Compound	Symmetry	experimental value	Method	Result
orthorhombic perovskite CsPbCl3	-	CsPbCl3 (Pm-3m): volume = 35.22 Å³/atom (diffraction)	r2SCAN+rVV10	volume 35 Å³ per atom
InPaF6	R-3	-	HSE06, on r2SCAN's cells	slope of the HSE06 band gap with pressure -343 meV per GPa; HSE06 gap's slope with the logarithm of the volume 5.78 eV
Ra2MnSiO6	P2_1	-	r2SCAN+U	lead of parallel spins with both orders on one structure -116.2 meV per magnetic atom; change of the lead of parallel spins for each 1% more volume 3.15 meV per magnetic atom; excess volume of parallel spins over the opposed order 0.46 %; size of the moments with parallel spins over that in the opposed order 1.02
NaCu3O2	Ibam	-	PBE	volume 13 Å³ per atom